First-principles data

[DFT-r2SCAN] rhombohedral CsIF6 (#166) (remark: doubtful: two programs disagree under PBEsol): cell volume per atom = 20.3 Å3/atom
[HISS] cubic Mg3ZnSi2 (#224): calculated E_g = 0.00 eV
[HISS+SOC] tetragonal Ga4AlSb4As (#119): calculated E_g = 0.99 eV
[HSEsol] K5AuO2Te (P4/mmm): calculated E_g = 2.45 eV
[DFT-PBEsol] orthorhombic InGa3N4 (#25): lowest zone-center optical phonon frequency (negative if imaginary) = 110.0 1/cm, direction-averaged lattice contribution to the thermal conductivity at 300 K = 82.78 W m⁻¹ K⁻¹, lattice thermal conductivity (κ_xx + κ_yy + κ_zz)/3 at 300 K with one isotope per element = 93.54 W m⁻¹ K⁻¹; vs experiment: In0.25Ga0.75N (alloy, P63mc): thermal conductivity 2.8 W/(m K) (film, 608 nm, 295 K, time-domain thermoreflectance)
[HSE06+D3(BJ)] tetragonal ZrTe (#129), (001) in-plane biaxial strain of -2.4%: cell volume per atom = 21.9 Å3/atom; vs experiment: unstrained ZrTe (P-6m2): volume 23.68 Å³/atom (diffraction)
[DFT-PBEsol] Cu2InGaS4 (I-4), +0.75% uniaxial strain along [110] (remark: without LO-TO splitting): maximum zone-center phonon frequency (no LO-TO splitting) = 338 1/cm
[DFT-PBEsol] LaPd3Si (P4mm): cell volume per atom = 18.3 Å3/atom
[PBEsol+DMFT] hexagonal LaRh2Zn3 (#191): largest long-lived d-shell local moment in the paramagnetic state = 0.052 μB, maximum short-time (τ = 0) d-shell moment = 1.072 μB, effective mass enhancement = 1.052
[DFT-r2SCAN] Ga5N2As2Sb (R3m), +2% biaxial strain in the (0001) plane: energy relative to the unstrained structure = 7.789 meV atom⁻¹, half-trace of the in-plane stress tensor (compression negative) = 3.179 GPa
[DFT-r2SCAN] rhombohedral GaAlAsSb (#160): lattice constant a = 4.186 Å, cell parameter along the c axis = 41.04 Å, crystal density = 4.694 g/cm³, mean nearest-neighbour distance = 2.525 Å
[DFT (LDA)] hexagonal KInO2 (#194), (11-20) in-plane biaxial strain of -1% (remark: without LO-TO splitting): maximum zone-center phonon frequency (no LO-TO splitting) = 523 1/cm